Computed values

PBEsol+D3 gives Sb2S2Te [R-3m] (remark: without LO-TO splitting) a highest-frequency Γ mode without LO–TO splitting of 266 cm⁻¹.

HSE predicts that Tl2HSBr [P4mm] (at the lattice parameters of Tl2HSI) (remark: without LO-TO splitting) has a highest-frequency Γ mode without LO–TO splitting of 2696 cm⁻¹.

GGA-PBEsol gives TiMoN2 [Pmmn] (remark: without LO-TO splitting) a highest-frequency Γ mode without LO–TO splitting of 689 cm⁻¹.

r2SCAN+D3(BJ) predicts that Li2CdSiSe4 [I-4] (remark: without LO-TO splitting) has a highest-frequency Γ mode without LO–TO splitting of 417 cm⁻¹.

SevenNet-l3i5+D3(BJ) (machine-learned potential) predicts that YGaO2S [P4mm] (remark: without LO-TO splitting) has a highest-frequency Γ mode without LO–TO splitting of 533 cm⁻¹.

MACE-MPA-0 (machine-learned potential) predicts that MoSi2-type Au2Al (remark: without LO-TO splitting) has a highest-frequency Γ mode without LO–TO splitting of 173 cm⁻¹.

GGA-PBEsol gives ZnTiF6 [Fm-3m] (+3% biaxial strain in the (001) plane) (remark: without LO-TO splitting) a highest-frequency Γ mode without LO–TO splitting of 637 cm⁻¹.

GGA-PBEsol predicts that anatase (titania) (+1.6% isotropic strain within the (001) plane) (remark: without LO-TO splitting) has a highest-frequency Γ mode without LO–TO splitting of 583 cm⁻¹. As measured, unstrained TiO2 (anatase, I41/amd) has a highest zone-centre phonon of 639 cm⁻¹ (powder, Raman).

GGA-PBEsol predicts that NbPt2 [Immm] (under +1.5% shear between [100] and [001]) (remark: without LO-TO splitting) has a highest-frequency Γ mode without LO–TO splitting of 199 cm⁻¹.

GGA-PBEsol predicts that GeSi2 [C2/m] (remark: without LO-TO splitting) has a highest-frequency Γ mode without LO–TO splitting of 499 cm⁻¹.

HSE predicts that LaGa2Si2 [P-3m1] (remark: without LO-TO splitting) has a highest-frequency Γ mode without LO–TO splitting of 315 cm⁻¹.

r²SCAN predicts that CsIrTe2 [R-3m] (+0.75% uniaxial strain along [0001]) (remark: without LO-TO splitting) has a highest-frequency Γ mode without LO–TO splitting of 172 cm⁻¹.

HSE predicts that hcp aluminum (under +1.2% shear between [1-100] and [0001]) (remark: without LO-TO splitting) has a highest-frequency Γ mode without LO–TO splitting of 308 cm⁻¹.

r²SCAN gives SrGeNb2O8 [C2/m] (remark: without LO-TO splitting) a highest-frequency Γ mode without LO–TO splitting of 918 cm⁻¹.

GGA-PBEsol gives RbAuH2I4 [I222] (remark: without LO-TO splitting) a highest-frequency Γ mode without LO–TO splitting of 823 cm⁻¹.

PET-OMAD-S (machine-learned potential) gives MgSr2Sb2 [P-3m1] (remark: without LO-TO splitting) a highest-frequency Γ mode without LO–TO splitting of 154 cm⁻¹.

GGA-PBEsol gives Mg3ZrSc2Pd6 [Immm] (remark: without LO-TO splitting) a highest-frequency Γ mode without LO–TO splitting of 277 cm⁻¹.

SG4 predicts that NiAlGe [P4/nmm] (remark: without LO-TO splitting) has a highest-frequency Γ mode without LO–TO splitting of 360 cm⁻¹.

rVV10 gives AsTeS2 [P1] (remark: without LO-TO splitting) a highest-frequency Γ mode without LO–TO splitting of 334 cm⁻¹.

r²SCAN predicts that VW2CN2 [C2] (at 15 GPa) (remark: without LO-TO splitting) has a highest-frequency Γ mode without LO–TO splitting of 766 cm⁻¹.

r²SCAN predicts that BaMgBiH [P4/nmm] (remark: without LO-TO splitting) has a highest-frequency Γ mode without LO–TO splitting of 742 cm⁻¹.

r²SCAN predicts that InGa3P2As2 [P3m1] (at 2 GPa) (remark: without LO-TO splitting) has a highest-frequency Γ mode without LO–TO splitting of 381 cm⁻¹.

PET-OMAD-S (machine-learned potential) gives ScMoSnN [P-3m1] (remark: without LO-TO splitting) a highest-frequency Γ mode without LO–TO splitting of 510 cm⁻¹.

MACE-MPA-0 (machine-learned potential) gives AgCuMgSnTe4 [I-4] (+2% strain along the [001] axis, no transverse cell relaxation) (remark: without LO-TO splitting) a highest-frequency Γ mode without LO–TO splitting of 220 cm⁻¹.

SevenNet-l3i5 (machine-learned potential) gives NbMoSi4 [C2/m] (remark: without LO-TO splitting) a highest-frequency Γ mode without LO–TO splitting of 455 cm⁻¹.

r²SCAN predicts that Pb3MgSe2Te2 [R3m] (remark: without LO-TO splitting) has a highest-frequency Γ mode without LO–TO splitting of 212 cm⁻¹.

DFT-LDA predicts that L21 TiCu2Al (-0.8% isotropic strain within the (001) plane) (remark: without LO-TO splitting) has a highest-frequency Γ mode without LO–TO splitting of 304 cm⁻¹.

r²SCAN predicts that Pb3GeSe4 [P4/mmm] (at the lattice parameters of Pb3SnSe4) (remark: without LO-TO splitting) has a highest-frequency Γ mode without LO–TO splitting of 155 cm⁻¹.

HSE gives ZrTa2Ru [P4mm] (remark: without LO-TO splitting) a highest-frequency Γ mode without LO–TO splitting of 226 cm⁻¹.

DFT-LDA predicts that CoAg3C6As6 [P-31m] (remark: doubtful: it relaxed to a cell whose proportions differ from the given one's by over 8%; without LO-TO splitting) has a highest-frequency Γ mode without LO–TO splitting of 1116 cm⁻¹.

PET-MAD-S 1.6 (machine-learned potential) gives CdZnSSe [P3m1] (remark: without LO-TO splitting) a highest-frequency Γ mode without LO–TO splitting of 331 cm⁻¹.

SevenNet-l3i5 (machine-learned potential) gives InAl3P4 [Pmm2] (at the lattice parameters of InAl3As4) (remark: without LO-TO splitting) a highest-frequency Γ mode without LO–TO splitting of 353 cm⁻¹.